r²SCAN predicts that ZnAl₈ (space group #139) has a volume of 16 Å³/atom.

r²SCAN gives Ho₆SbO₁₂ (space group #148) a volume of 13 Å³/atom.

r²SCAN gives YHf2Ga9 (space group P4/mmm) a volume of 18 Å³/atom.

r²SCAN predicts that Fe3Co5 (space group Cmmm) has a volume of 11 Å³/atom.

r²SCAN gives LaFe₂Al₁₀ (space group #63) a volume of 16 Å³/atom.

r²SCAN gives Cu₂HgSnSeS₃ (space group #8) a volume of 22 Å³/atom.

r2SCAN+rVV10 gives hexagonal zinc indium sulfide (space group #156) a volume of 23 Å³/atom. Measurements on ZnIn2S4 (R3m) find a volume of 22.90 Å³/atom (diffraction).

r2SCAN+rVV10 gives germanium ditelluride (space group #164) a volume of 27 Å³/atom.

r²SCAN predicts that Ho₃Fe₄Ge₄ (space group #71) has a volume of 17 Å³/atom.

HSE predicts that Cs2Pd3S4 (space group Fmmm) has a volume of 28 Å³/atom. In the lab, Cs2Pd3S4 (C2/m) shows a volume of 25.94 Å³/atom (diffraction).

r2SCAN+U gives TiVO₄ (space group #109) a volume of 10 Å³/atom.

rev-vdW-DF2 gives Nb₂Te (space group #129) a volume of 21 Å³/atom.

r2SCAN+rVV10 gives Li₂P₂S₆ (space group #14) a volume of 20 Å³/atom. In the lab, Li2P2S6 (C2/m) shows a volume of 20.67 Å³/atom (diffraction).

r²SCAN predicts that RbTaO3 (space group R3m) has a volume of 13 Å³/atom. When RbTaO3 (C2/m) is measured, the volume is 16.53 Å³/atom (diffraction).

r²SCAN predicts that dichromium carbide (space group #162) has a volume of 10 Å³/atom.

HSE predicts that BaYInO₄ (space group #29) has a volume of 16 Å³/atom.